{"formula": "8H-zinc(II) sulfide", "case": "-0.75% uniaxial deformation along [0001]", "xc": "SevenNet-0 (machine-learned potential)", "volume [Å³ per atom]": 20.2, "observed": "unstrained ZnS (8-layer polytype, P63mc): volume 19.71 Å³/atom (diffraction)"}
{"formula": "ordered Zr0.5Ti0.5O2", "sg": "C2/m", "case": "+1.5% biaxial strain in (010), no Poisson relaxation", "xc": "PET-OMat-S (machine-learned potential)", "energy relative to the unstrained cell [meV/atom]": 6.759, "mean in-plane stress, positive in tension [GPa]": 5.097}
{"formula": "HfZrRe2Si2", "sg": "Amm2", "xc": "DFT-PBEsol", "density of states within about 0.4 eV of the Fermi level [states/eV per atom]": 0.263}
{"formula": "Li2SiWO6", "sg": "P4/m", "xc": "PET-MAD-S 1.6 (machine-learned potential)", "remark": "without LO-TO splitting", "highest zone-center phonon frequency [cm⁻¹]": 905}
{"formula": "K2TaNbO6", "sg": "P4mm", "case": "+2% biaxial strain in the (001) plane", "xc": "vdW-DF-C09", "remark": "doubtful", "volume [Å³ per atom]": 13.1}
{"formula": "ordered CdSe0.5Te0.5", "sg": "P-4m2", "xc": "SevenNet-0 (machine-learned potential)", "volume [Å³ per atom]": 33.1}
{"formula": "KFe2As2", "sg": "I4/mmm", "xc": "DFT-PBEsol", "lattice constant a [Å]": 3.688, "lattice constant c [Å]": 13.86, "density [g/cm³]": 5.296, "mean distance to the nearest neighbour [Å]": 2.513, "shortest distance from K to its first shell of neighbours [Å]": 3.334, "longest distance from K to its first shell of neighbours [Å]": 3.925, "observed": "a = 3.842, c = 13.861 Å (ThCr2Si2 type, X-ray diffraction)"}
{"formula": "CuAu-ordered GaAlN2", "sg": "P-4m2", "xc": "HSE06@PBE", "calculated band gap [eV]": 4.18}
{"formula": "Fe3V2O8", "sg": "Cmce", "xc": "DFT-r2SCAN", "largest spin moment on one atom [μB]": 3.710}
{"formula": "ordered In0.5Ga0.5S0.5Se0.5", "case": "atomically thin sheet", "xc": "DFT-PBEsol", "remark": "doubtful", "ionization potential [eV]": 5.81}
{"formula": "W3SnS5Se3", "sg": "P3m1", "case": "-4.5% uniaxial deformation along [11-20]", "xc": "PBE+D3(BJ)", "density of states within about 0.4 eV of the Fermi level [states/eV per atom]": 0.174, "energy relative to the unstrained cell [meV/atom]": 20.93, "uniaxial stress, positive in tension [GPa]": -8.043}
{"formula": "RbMg4ScAs4", "sg": "P2/m", "case": "+3% biaxial strain in the (001) plane, other dimensions held", "xc": "DFT-PBE", "hole mass (harmonic mean over directions) [m_e]": 0.223}
{"formula": "HfSiSe (hafnium silicon selenide)", "sg": "P4/nmm", "case": "+2% equibiaxial strain in (001)", "xc": "DFT-r2SCAN", "remark": "doubtful", "energy relative to the unstrained cell [meV/atom]": 9.449}
{"formula": "In4SeS3", "sg": "P1", "case": "-1.5% biaxial strain in the (001) plane", "xc": "PBE+D3(BJ)", "volume [Å³ per atom]": 23.4}
{"formula": "Zn4ZrP2As2", "sg": "P4/mmm", "case": "-1% biaxial strain in the (001) plane", "xc": "DFT-PBEsol", "density of states within about 0.2 eV of the Fermi level [states/eV per atom]": 0.193, "energy relative to the unstrained cell [meV/atom]": 2.127, "mean in-plane stress, positive in tension [GPa]": -1.690}
{"formula": "Eu2SrP2O8", "sg": "R-3m", "xc": "DFT-HSE06", "largest spin moment on one atom [μB]": 6.729}
{"formula": "KNaPdF4", "sg": "Fmm2", "xc": "PBE+U", "volume [Å³ per atom]": 16.8}
{"formula": "ordered CdS0.5Se0.5", "sg": "P-4m2", "xc": "GW (G₀W₀@PBE)", "calculated smallest direct gap [eV]": 1.373}
{"formula": "CuZn6O7", "sg": "R3m", "xc": "MACE-MPA-0 (machine-learned potential)", "elastic constant C44 [GPa]": 28.14}
{"formula": "cubic perovskite barium ruthenium trioxide", "xc": "DFT-PBEsol", "lattice constant a [Å]": 3.971, "density [g/cm³]": 7.594, "mean distance to the nearest neighbour [Å]": 2.150, "observed": "a = 4.006 Å (powder X-ray diffraction)"}
{"formula": "ordered PbS0.5Se0.5", "sg": "Pmmn", "xc": "MACE-MPA-0 (machine-learned potential)", "shear modulus (Hill average) [GPa]": 22.33, "Young's modulus (Hill average) [GPa]": 57.77, "Poisson's ratio (Hill average)": 0.293, "longitudinal speed of sound in a polycrystal [km/s]": 3.174, "transverse speed of sound in a polycrystal [km/s]": 1.716, "elastic Debye temperature [K]": 186.1}
{"formula": "La2MnCoSi2", "sg": "P-4m2", "case": "+1.2% uniaxial deformation along [110]", "xc": "DFT-PBEsol", "density of states within about 0.2 eV of the Fermi level [states/eV per atom]": 0.895, "energy relative to the unstrained cell [meV/atom]": 1.561}
{"formula": "wurtzite aluminium nitride", "case": "+1% uniaxial deformation along [11-20]", "xc": "B3PW91", "calculated band gap [eV]": 5.98, "observed": "unstrained AlN (P63mc): band gap 5.9 eV"}
{"formula": "MgCdZnO3", "sg": "P3m1", "case": "+1.5% uniaxial deformation along [0001]", "xc": "DFT-PBE", "energy relative to the unstrained cell [meV/atom]": 1.499, "uniaxial stress, positive in tension [GPa]": 2.469}